DFT results

crystal & space group & experiment & method & result \\
\hline
SnP2S6 & R3, rhombohedral & a = 5.999, c = 19.424 Å (layered rhombohedral R3, hexagonal setting) & MS2 & lattice constant a 6.078 angstrom; unit-cell parameter c 20.893 angstrom \\
SrAl2O4 (strontium aluminate) & P21, monoclinic & a = 8.444, b = 8.822, c = 5.16 Å (298 K, powder diffraction, on the paper's own axes) & LDA & lattice constant a 5.114 angstrom; unit-cell parameter b 8.673 angstrom; unit-cell parameter c 8.301 angstrom; unit-cell angle β 93.63 deg \\